Calculations on InGaAlP3 (Cm) (-1.5% uniaxial strain along [010]) with RPBE yield a directionally averaged hole effective mass (harmonic mean) of 0.261 m₀. Calculations on calcite-type VBO₃ with DFT (PBEsol) yield an electronic density of states near the Fermi level (within about 0.2 eV) of 0.400 states/eV per atom, a spin polarization ratio near the Fermi energy of 100 % and a maximum local spin moment of 1.896 Bohr magnetons. With rSCAN, we obtain for Cu2ScGaO4 (P-3m1) (remark: doubtful) a directionally averaged hole effective mass (harmonic mean) of 1.369 m₀. With PBE0@PBE, we obtain for a 2D slab of ordered AlSe₀.₅S₀.₅ (cell parameters taken from Ga₂SeS) (remark: doubtful) an ionisation energy of 6.85 eV. With PET-OMAD-S (machine-learned potential), we obtain for Hg₂BaPAs (P4mm) a V/N of 29.4 Å3/atom. Calculations on SnGeSiN₄ (Pm) with GLLB-SC yield a CBM effective mass of 0.29 m₀. With PBE+D3(BJ), we obtain for Ca₂P (R3̄m) (under biaxial strain of -1.5% in the (0001) plane, other dimensions fixed) an electronic density of states near the Fermi level (within about 0.2 eV) of 0.663 states/eV per atom, a mean Fermi velocity ⟨vF⟩ of 2.835 10⁵ m/s, an energy relative to the unstrained structure of 4.044 meV/atom and a mean biaxial stress (tension positive) of -1.241 GPa. Calculations on In₂YN₃ (P3̄m1) (cell parameters taken from YSc₂N₃) with DFT (PBE) yield a bulk elastic modulus of 221 GPa. Calculations on anticotunnite Na₂S with r2SCAN meta-GGA yield a V/N of 20.9 Å3/atom. As measured, Na2S (Fm-3m) has a volume of 23.39 Å³/atom (diffraction). Calculations on PbZnSSe (P4/mmm) (at 4 GPa) with r2SCAN meta-GGA yield a (V − V0)/V0 of -5.521 %. Calculations on InLiCs₂Cl₆ (P4/mmm) with PW91 yield a computed minimum direct band gap of 1.315 eV. With DFT (PBE), we obtain for sinoite (Si₂N₂O) (-1.2% [100] uniaxial strain) a CBM effective mass of 0.47 m₀.